Calculated properties

compound	symmetry	case	functional	remark	result	experiment
MgSbSe3	R-3	-	PBE+D3	-	calculated lowest direct bandgap 1.019 eV	-
Ni2Si	I4/mmm	-	SevenNet-0 (machine-learned potential)	doubtful	lowest optical phonon frequency at Γ (imaginary shown as negative) 210.7 cm⁻¹	-
PbHgSSe	P3m1	-	PET-MAD-S 1.6 (machine-learned potential)	-	volume per atom 32.8 Å³ per atom	-
rhombohedral tungsten disulfide	-	-2.25% (0001) biaxial strain, out-of-plane dimension fixed	GFN1-xTB (tight binding)	-	effective mass of electrons 0.66 m0	-
Pd2GeSi	P4mm	-	PET-OMat-S (machine-learned potential)	-	compression modulus 134 GPa	-
ordered W0.25Mo0.75N	C2/m	(100) biaxial strain, ε = +2.4%	PBEsol	-	D(E) averaged from about 0.2 eV below to about 0.2 eV above EF 0.428 states/eV per atom; strain energy 23.45 meV/atom; half-trace of the in-plane stress tensor (compression negative) 15.25 GPa	-
BaMnZn2	P4/mmm	spins ferromagnetic	PBEsol	-	D(E) averaged from about 0.4 eV below to about 0.4 eV above EF 0.657 states/eV per atom; near-EF spin polarization -15.80 %; maximum site-projected spin moment 3.483 μB	-
CeC3O6H3	R3m	+2% (0001) biaxial strain, out-of-plane dimension fixed	PBEsol	doubtful	D(E) averaged from about 0.4 eV below to about 0.4 eV above EF 0.502 states/eV per atom	-
ordered Mg0.2Cd0.8O	R3m	-	r2SCAN	-	hole conductivity effective mass (directional harmonic mean) 0.342 m0	-
TaWSi4	Cmmm	-	PBEsol	-	D(E) averaged from about 0.2 eV below to about 0.2 eV above EF 0.240 states/eV per atom	-
Tl2Cu2SnS4	Ibam	(100) biaxial strain, ε = +2.4%	PET-OMat-S (machine-learned potential)	-	volume per atom 24.0 Å³ per atom	unstrained Tl2Cu2SnS4 (Ibam): volume = 22.58 Å³/atom (175 K, diffraction)
W2Mo	P-3m1	+1.5% biaxial strain in the (0001) plane	SCAN	-	D(E) averaged from about 0.2 eV below to about 0.2 eV above EF 0.450 states/eV per atom; mean Fermi speed 8.309 10⁵ m/s	-
ordered Hf0.25Ti0.25Zr0.5O2	I-42m	under uniaxial strain of +0.75% in the [001] direction	PBEsol	-	calculated lowest direct bandgap 3.556 eV	-
Zr3NbN4	Cmmm	-	PET-MAD-S 1.6 (machine-learned potential)	-	lowest optical phonon frequency at Γ (imaginary shown as negative) -76.70 cm⁻¹	-
NiAsSe	P213	-	PBE	-	volume per atom 16.9 Å³ per atom	volume = 16.66 Å³/atom (diffraction)
FeCoGa2	Pmc21	-	r2SCAN	-	net spin moment 0.92 μB per atom	-